First-principles data

* Cd3In in Pm-3m: r²SCAN atomic volume 22.8 Å³/atom
* LiAuGe in No. 216: GGA-PBE formation energy -0.31 eV/atom
* CsZn2Sb2 in I4/mmm: r2SCAN+rVV10 formation energy -0.35 eV/atom
* InGa$_{2}$P$_{4}$H$_{3}$ in No. 36: HSE formation energy -0.22 eV/atom
* AgLuS2 in I41md: r²SCAN atomic volume 21.0 Å³/atom
* NbCO4 in Cmmm: r2SCAN+D4 formation energy -2.15 eV/atom
* CsCuO$_{2}$ in No. 71: DD-r2SCANH with spin-orbit coupling calculated electronic band gap 4.14 eV
* BaTl$_{6}$Bi in No. 225: r2SCAN+rVV10 formation energy -0.13 eV/atom
* TiHg$_{4}$ in No. 229: GGA-PBEsol largest atomic magnetic moment 1.28 Bohr magnetons, magnetisation μ$_{0M}$ 0.18 T, Fermi-level spin polarization magnitude 54 %, energy gain of the FM state over the most stable alternative spin configuration 82 meV per magnetic atom
* TiO2(B) in C2/m: vdW-DF3-opt2 atomic volume 11.9 Å³/atom; vs measured: TiO2 (P42/mnm): volume = 10.38 Å³/atom (diffraction)
* Rb$_{12}$Zr$_{6}$AsF$_{33}$ in No. 1: r2SCAN, of the electrons alone, at long wavelengths index of refraction (n) 1.572, linear birefringence 0.191
* Mg$_{3}$N in No. 194: GGA-PBEsol phonon contribution to the resistivity at room temperature along the best-conducting axis 11.65 uOhm cm, electrical resistivity anisotropy ratio (max/min) 2.77, 300 K nanowire resistivity for a square cross section 8 nm on a side 26.4 uOhm cm, ρ$_{ph}$(300 K) × density 31.5 μΩ cm g/cm³
* MgHg$_{2}$Se$_{3}$ in No. 156: r2SCAN with spin-orbit coupling ΔE$_{valley}$ (VBM, r2SCAN) 0.000 meV
* magnesium indium selenide in No. 166: rev-vdW-DF2 magnetization M 0.00 μ_B/atom
* ScSiB in I41md: PBEsol, quasi-harmonic to first order PBEsol coefficient of linear thermal expansion (CLTE) at room temperature, averaged over the three axes 7.7 ppm/K, PBEsol mean coefficient of linear thermal expansion (CLTE) between 300 and 1000 K 9.5 ppm/K, GGA-PBEsol mean Grüneisen coefficient at room temperature 1.40
* Zr$_{2}$Rh in No. 12: r²SCAN magnetization M 0.00 μ_B/atom